Q: What does HSE06 give for GaAlAs2 [P3m1]?
A: The calculated band gap is 1.6 eV.

Q: What does r2SCAN+rVV10 give for rhombohedral Co$_2$CrRh$_3$S$_8$ [R$\bar{3}$m]?
A: The formation energy is -0.7 eV per atom.

Q: What does r²SCAN give for the trigonal Sr$_2$CaTi$_3$Pd$_6$Sb$_6$ (0001) surface [P$\bar{3}$m1]?
A: The work function is 2.1 eV.

Task: estimate the r²SCAN result for tetragonal ThHTe [P4/nmm].
Answer: volume 21 Å³ per atom

Task: estimate the r2SCAN+rVV10 result for triclinic LiCuAsP$_3$ [P$\bar{1}$].
Answer: shear modulus 40 GPa and Young's modulus 99 GPa

Task: estimate the r²SCAN result for rhombohedral NaY$_4$BiTe$_4$ [R$\bar{3}$m].
Answer: shear modulus 26 GPa and Young's modulus 66 GPa

Q: What does r²SCAN give for orthorhombic ScTi$_2$N$_3$ [Immm]?
A: The phonon-limited resistivity at 300 K along the best direction in r2SCAN, with any correction for spin-orbit coupling is 17.10 μΩ cm.

Task: estimate the r²SCAN result for tetragonal Rh$_4$Pd$_4$Ge [I4/mmm].
Answer: volume 14 Å³ per atom

Task: estimate the r2SCAN+U result for orthorhombic CuPd$_3$O$_4$ [Pmna].
Answer: density 7.70 g/cm³

Task: estimate the r²SCAN result for trigonal Li$_2$SnSe$_2$Cl$_2$ [P$\bar{3}$m1].
Answer: density 3.64 g/cm³, energy above competing phases 32 meV/atom and cohesive energy 3.34 eV/atom

Q: What does r²SCAN give for orthorhombic BaNb$_2$Si$_4$O$_{14}$ [Cmm2]?
A: The density is 3.51 g/cm³, the energy above competing phases is 27 meV/atom and the cohesive energy is 6.54 eV/atom.

Q: What does r²SCAN give for PrBiHf2O7 [Ima2]?
A: The shear modulus is 75 GPa and the Young's modulus is 188 GPa.

Q: What does Boltzmann equation in PET-MAD, on a structure that the potential relaxed and DFT didn't give for Li2ZnTiO4 [I-4] (temperature: 300)?
A: The mean lattice thermal conductivity at 300 K by the Boltzmann equation in a learned potential is 11.86 W/(m K), the lattice thermal conductivity in its best direction at 300 K by the Boltzmann equation in a learned potential is 12.92 W/(m K), the lattice thermal conductivity in its worst direction at 300 K by the Boltzmann equation in a learned potential is 11.33 W/(m K), the ratio of the best direction's lattice thermal conductivity to the worst's at 300 K by the Boltzmann equation in a learned potential is 1.14, the mean lattice thermal conductivity with one isotope of each element at 300 K by the Boltzmann equation in a learned potential is 12.34 W/(m K) and the mean width of the phonons, as a share of their frequency, at 300 K by the Boltzmann equation in a learned potential is 1.23 %.

Task: estimate the r²SCAN result for rhombohedral Cu$_2$SnSe$_2$Br$_2$ [R$\bar{3}$m].
Answer: density 5.34 g/cm³, energy above competing phases 65 meV/atom, cohesive energy 3.10 eV/atom and states at Fermi level 0.43 per eV per atom

Task: estimate the r²SCAN result for orthorhombic GaGe$_3$Si$_4$ [Pmm2].
Answer: shear modulus 44 GPa and Young's modulus 112 GPa

Task: estimate the r²SCAN result for cubic Ba$_2$AlPaO$_6$ [Fm$\bar{3}$m].
Answer: density 7.37 g/cm³, energy above competing phases 12 meV/atom and cohesive energy 6.59 eV/atom

Task: estimate the r²SCAN result for the rhombohedral Cu$_{37}$Ga$_9$Si$_6$ (01$\bar{1}$2) surface [R3m].
Answer: surface energy 1.3 J/m²

Q: What does r2SCAN+rVV10 give for monoclinic HgIn$_4$S$_6$ [C2/m]?
A: The formation energy is -0.6 eV per atom.

Task: estimate the Boltzmann equation in PET-MAD, on a structure that the potential relaxed and DFT didn't result for InBr3 [R-3m] (temperature: 300).
Answer: mean lattice thermal conductivity at 300 K by the Boltzmann equation in a learned potential 0.65 W/(m K), lattice thermal conductivity in its best direction at 300 K by the Boltzmann equation in a learned potential 0.78 W/(m K), lattice thermal conductivity in its worst direction at 300 K by the Boltzmann equation in a learned potential 0.40 W/(m K), ratio of the best direction's lattice thermal conductivity to the worst's at 300 K by the Boltzmann equation in a learned potential 1.98, mean lattice thermal conductivity with one isotope of each element at 300 K by the Boltzmann equation in a learned potential 0.65 W/(m K) and mean width of the phonons, as a share of their frequency, at 300 K by the Boltzmann equation in a learned potential 3.83 %

Task: estimate the r²SCAN result for Ti$_2$GaC MAX phase.
Answer: formation energy -0.9 eV per atom

Task: estimate the r²SCAN result for orthorhombic NaBa$_3$Nd$_3$Si$_6$O$_{20}$ [Ama2].
Answer: volume 15 Å³ per atom

Task: estimate the r2SCAN+rVV10 result for monoclinic K$_2$Mg$_3$Te$_4$ [Pm].
Answer: density 3.57 g/cm³, energy above competing phases 6 meV/atom and cohesive energy 3.07 eV/atom

Q: What does r2SCAN+U give for monoclinic La$_4$Ni$_2$O$_9$ [P2/c]?
A: The bulk modulus is 159 GPa.

Task: estimate the r²SCAN result for rhombohedral Ca$_2$N [R$\bar{3}$m].
Answer: phonon-limited resistivity at 300 K along the best direction in r2SCAN 6.71 μΩ cm, ratio of the highest to the lowest resistivity by direction in r2SCAN 21.31, phonon-limited resistivity at 77 K by Ziman's formula in r2SCAN 0.88 μΩ cm, rise of the phonon-limited resistivity with temperature at 300 K in r2SCAN 0.410 % per K, Drude lifetime of the electrons at 300 K in r2SCAN 62.6 fs and plasma energy in r2SCAN 2.82 eV
Experimentally, it has a plasma energy of 2.78 eV (Drude-Lorentz fit to reflectivity).